## trigonal Pt₃SnTe₈ in #164, -1% biaxial strain in the (0001) plane
r²SCAN+D3(BJ) results
V/N: 26 A^3/atom

## AlB2-type YB2 in P6/mmm
r2SCAN meta-GGA results
V/N: 12 A^3/atom
experimental value: volume = 12.12 Å³/atom (diffraction)

## orthorhombic HgAg₂GeS₂Te₂ in #40
PET-OMat-S (machine-learned potential) results
V/N: 28 A^3/atom

## Pt2TaTe6 in C2/m
rev-vdW-DF2 results
V/N: 27 A^3/atom